DFT results

[HSE] TiFe₂Al₅ (100) surface (space group I4/mmm), 9.8 Å thin film: calculated band gap = 0.00 eV
[Stillinger-Weber (force field)] ordered CdSe₀.₅Te₀.₅ (space group Cm): volume = 30.7 Å³/atom
[DFT-LDA] WTaMoRu₅ (space group Cm): density of states within about 0.4 eV of the Fermi level = 0.891 states/eV per atom
[GGA-PBEsol] Pd₂NiAu (101̄0) surface (space group R3̄m), 4.0 Å thin film: surface energy = 1.73 J/m2
[GGA-PBEsol] Sc₄RuZn (space group P4/mmm): elastic constant C44 = 49.84 GPa, Poisson's ratio (Hill average) = 0.261, longitudinal speed of sound in a polycrystal = 5.322 km/s, transverse speed of sound in a polycrystal = 3.026 km/s, elastic Debye temperature = 371.3 K
[SevenNet-l3i5 (machine-learned potential)] AcLaTl₂Se₄ (space group P2/m): formation energy = -1.45 eV/atom
[HSE] Na₃Ca₂TaO₆ (001) surface (space group Fddd), 14.6 Å thin film: mean distance to the nearest neighbour = 2.141 Å, distance between the film's outermost nuclei = 12.93 Å, shortest distance between two atoms = 1.950 Å
[r²SCAN] Y2IrNi (space group P21/m), (100) surface, 5.2 Å film: surface energy = 0.99 J/m2
[r2SCAN+rVV10] Ni₂SiO₄ spinel, B_Ni center, on 1 of 8 sublattice sites (remark: doubtful: it includes the strain energy of another functional's geometry): substitution energy = 1.34 eV
[r2SCAN+SOC] VZnCd₂Ga₃ (space group C2/m): density of states within about 0.4 eV of the Fermi level = 0.346 states/eV per atom
[HISS] CuP4 (space group P21/c), (010) surface, 4.8 Å film: density of states within about 0.2 eV of the Fermi level = 0.302 states/eV per atom
[r²SCAN] In₃S₄ (space group I4₁/amd), Sn_In center (6-fold site), on 1 of 12 sublattice sites: density of states within about 0.4 eV of the Fermi level = 0.254 states/eV per atom
[HSE] skutterudite ThPt₄Ge₁₂, V_Ge× center, simulation box of 34 atoms: density of states within about 0.4 eV of the Fermi level = 0.320 states/eV per atom
[r²SCAN] Sc₄PdGa₃ (110) surface (space group P4/mmm), 9.4 Å thin film: surface energy = 1.29 J/m2
[r²SCAN] Ir2InGa (space group P4/mmm), (110) surface, 6.3 Å film: work function = 4.73 eV
[HSE06+D3] BiS₂ (space group C2/m): calculated band gap = 1.78 eV [lab value: optical gap = 1.1 eV (at an unstated temperature, by UV-Vis-NIR spectroscopy)]
[N12] Zn3N2 (space group Ia-3), Ga substituting for Zn, 1 in 24: calculated gap between filled and empty levels = 0.000 eV
[r²SCAN] Hf₄TaNb₃N₈ (space group Pm), W_Hf center (site 3 of 4), on 1 of 8 sublattice sites (remark: doubtful): substitution energy = 3.26 eV
[r²SCAN] CaIrSn₃ (space group I4mm): lattice constant a = 4.767 Å, lattice constant c = 11.06 Å
[GGA-PBEsol] Hf₃CuC (110) surface (space group Cmcm), 9.5 Å thin film: calculated band gap = 0.00 eV
[r2SCAN+SOC] Mg₃Y₃Ir₂Zn (space group P31m), V_Y× center, vs. pure elements, 27 atoms/cell (remark: doubtful: it includes the strain energy of another functional's geometry): formation energy = 1.87 eV
[r²SCAN] Pt₄CuSe₈ (space group R3̄m), P_Se center (3-fold site), on 1 of 16 sublattice sites: density of states within about 0.4 eV of the Fermi level = 0.250 states/eV per atom
[DFT-LDA] Pd₂Al (101) surface (space group I4/mmm), 14.1 Å thin film (remark: doubtful): density of states within about 0.2 eV of the Fermi level = 0.371 states/eV per atom
[HSE] PbSn2Se2Te (space group P3m1): calculated band gap = 0.44 eV
[SevenNet-l3i5 (machine-learned potential)] RhCo₄Ga₅ (space group P4/mmm), V_Co× center (next to 6 Co and 8 Ga), vs. pure elements, 40 atoms/cell: formation energy = 0.30 eV
[DD-RSH-CAM] Cs₃MnI₅ (space group I4/mcm), Csᵢ× center, simulation box of 36 atoms: calculated widest gap near the Fermi level = 4.566 eV, calculated gap between filled and empty levels = 1.037 eV, net spin moment of the cell = 21 μB, largest spin moment on one atom = 4.778 μB
[PBEsol+SOC] Ta₂MnRu₃ (space group P4/mmm): density of states within about 0.4 eV of the Fermi level = 0.650 states/eV per atom, largest spin moment on one atom = 3.569 μB, largest orbital moment on one atom, in size = 0.028 μB
[r²SCAN] MnCoPtNi (space group Pmmm), Al_Pt center, on 1 of 8 sublattice sites: density of states within about 0.4 eV of the Fermi level = 0.587 states/eV per atom, spin polarisation near the Fermi level = -41.22 %, largest spin moment on one atom = 3.828 μB
[GGA-PBEsol] Ba₄SrCa₂ (space group R3̄m): elastic constant C33 = 29.23 GPa, elastic constant C44 = 6.12 GPa, Poisson's ratio (Hill average) = 0.249
[r²SCAN] Y2BiO2 (space group I4/mmm), Ga substituting for Bi, 1 in 5: density of states within about 0.4 eV of the Fermi level = 0.235 states/eV per atom
[r2SCAN-L] CoNi₂ (0001) surface (space group P3̄m1), 6.0 Å thin film (remark: doubtful: it includes the strain energy of another functional's geometry): surface energy = 1.79 J/m2
[r²SCAN] Zr₅Ge₃N (space group P6₃/mcm): formation energy = -1.19 eV/atom